## GaAl4PAs4 (100) [Imm2, No. 44], 8.0 Å film
HSE06 hybrid DFT results
calculated minimum direct energy gap: 1.926 eV

## Sr4Zn [I4/m]
PET-MAD-S 1.6 (machine-learned potential) results
volume: 44.9 A^3/atom

## CoNiB [Fdd2]
DFT (PBEsol) results
electronic DOS in a window of about ±0.4 eV centered on the Fermi energy: 0.886 states/eV per atom

## Ca2AuCuP2 [P-6m2, No. 187]
HISS results
remark: doubtful: the average over energy may be far from the value at the Fermi level itself, and can even change the other way
electronic DOS in a window of about ±0.4 eV centered on the Fermi energy: 0.092 states/eV per atom

## rock-salt InN [Fm-3m, No. 225], substitutional F impurity at the N site, 6.25% F
r2SCAN meta-GGA results
calculated ε(lowest unoccupied) − ε(highest occupied): 0.000 eV

## Hf3GaC2 [P63/mmc, No. 194], neutral Ga antisite on the Hf site (6-fold site), 36-atom cell
DFT (PBEsol) results
electronic DOS in a window of about ±0.4 eV centered on the Fermi energy: 0.252 states/eV per atom

## LaAgCdP2 [P3m1, No. 156]
r2SCAN meta-GGA results
unit-cell parameter a: 4.306 Å
lattice constant c: 7.017 Å

## MgLaPt2Al2 [P-3m1], Cd substituting for Mg, 1 in 6
r2SCAN meta-GGA results
electronic DOS in a window of about ±0.4 eV centered on the Fermi energy: 0.505 states/eV per atom

## YSi2 [P6/mmm, No. 191], substitutional Mg impurity at the Si site, 1 in 16
r2SCAN+SOC results
electronic DOS in a window of about ±0.4 eV centered on the Fermi energy: 0.450 states/eV per atom

## SrSn2Te3 [Pmc21], neutral Te-on-Sn antisite (6-fold site), 24-atom cell
TASK results
calculated largest eigenvalue gap in the neighborhood of the Fermi level: 0.328 eV
calculated ε(lowest unoccupied) − ε(highest occupied): 0.267 eV

## W2MoN3 [P-6m2, No. 187], substitutional B impurity at the N site (next to 6 W), 1 in 12
rVV10 results
remark: doubtful: it includes the strain energy of another functional's geometry
ΔE_sub: -1.28 eV

## wurtzite-stannite Cu2HgSiS4
sX-LDA results
calculated largest eigenvalue gap in the neighborhood of the Fermi level: 1.730 eV
calculated ε(lowest unoccupied) − ε(highest occupied): 1.730 eV

## CdGaSbSe (11-20) [R3m, No. 160], 15.1 Å film
HSE06 hybrid DFT results
EA: 3.85 eV

## NbSnS3Se [Pm, No. 6]
PBEsol+DMFT results
largest long-lived d-shell local moment in the paramagnetic state: 0.215 μ_B
largest instantaneous d-shell magnetic moment: 1.674 μ_B
quasiparticle mass enhancement 1/Z: 1.128

## LaCo [P63/mmc], Au substituting for Co, 1 in 16
DFT (PBEsol) results
remark: doubtful
unit-cell parameter a: 4.659 Å
lattice constant c: 4.677 Å
average of the 2 shortest interatomic distances from the doping site: 2.479 Å
volume change per atom: 2.017 %

## Sr4Ta2PN5 [P1, No. 1], close pair
HSE06 hybrid DFT results
calculated largest eigenvalue gap in the neighborhood of the Fermi level: 2.655 eV
calculated ε(lowest unoccupied) − ε(highest occupied): 2.655 eV
E_int of the pair (< 0 for attraction): -0.644 eV

## W2RuNi, (100) surface slab, about 8 Å thick ({110} on the underlying tetragonal axes), with Rh for the outermost Ni
HSE06 hybrid DFT results
electronic DOS in a window of about ±0.2 eV centered on the Fermi energy: 0.715 states/eV per atom

## Sc6OsTe2 [P-62m, No. 189], substitutional Br impurity at the Te site, 1 in 6
r2SCAN meta-GGA results
electronic DOS in a window of about ±0.4 eV centered on the Fermi energy: 0.872 states/eV per atom

## tetragonal CaSi2, substitutional Cd impurity at the Ca site, 1 in 18
HSE06 hybrid DFT results
remark: doubtful: it includes the strain energy of another functional's geometry
ΔE_sub: 3.01 eV

## ZrTiSnS6, isolated sheet
HSE06 hybrid DFT results
EA: 5.72 eV

## Y2AgGe2 [P4/mbm], Si substituting for Ge, 1 in 12
SG4 results
electronic DOS in a window of about ±0.4 eV centered on the Fermi energy: 0.462 states/eV per atom

## Y5AgZn2 [Fmmm], Ca substituting for Y (15-fold site), 1 in 20
DFT (PBEsol) results
electronic DOS in a window of about ±0.4 eV centered on the Fermi energy: 1.134 states/eV per atom

## Sc2Au2Zn3 [C2/m]
DFT (PBEsol) results
volume: 17.2 A^3/atom

## Hf3S2SeTe3 [Cm, No. 8]
r2SCAN+D3(BJ) results
unit-cell parameter a: 14.92 Å
b: 3.815 Å
lattice constant c: 9.150 Å
D_calc: 7.094 g/cm³
avg. NN distance rNN: 2.656 Å
β (conventional cell): 107.4 °

## Ge3Si11C2 [P1, No. 1], substitutional B impurity at the C site (next to 4 Si), 1 in 4
r2SCAN meta-GGA results
ΔE_sub: -0.90 eV

## Hf2SSe3 [P3m1, No. 156], neutral S vacancy, 24-atom cell
DFT (PBEsol) results
remark: doubtful: the moment doesn't fit the electron count, so bands are partly filled on this k-mesh
total spin moment per cell: 1.707 μ_B
highest spin magnetic moment among all atomic sites: 0.509 μ_B

## Ag2GeS3 (100) [Imm2, No. 44], 3.8 Å film
HSE06 hybrid DFT results
calculated energy gap: 2.92 eV
experimental value: Ag2GeS3 (Cmc21): optical gap 2.04 eV (extrapolated as for an indirect gap, at an unstated temperature, by diffuse reflectance, on a polycrystalline sample)

## InAlCl6 [C2], sheet, 4 layers
HISS results
EA: 3.46 eV

## Ti5WRu4 [P4/mmm], neutral W vacancy, 40-atom cell
DFT (PBEsol) results
electronic DOS in a window of about ±0.4 eV centered on the Fermi energy: 0.493 states/eV per atom

## BaSi2 [P6/mmm, No. 191], substitutional Zn impurity at the Si site, 1 in 24
mTASK results
electronic DOS in a window of about ±0.4 eV centered on the Fermi energy: 0.360 states/eV per atom

## BaCaCuBiO5 [P4mm, No. 99]
DFT (PBEsol) results
highest spin magnetic moment among all atomic sites: 0.000 μ_B

## In6Al2N4As3P [Cm, No. 8]
r2SCAN meta-GGA results
volume: 21.8 A^3/atom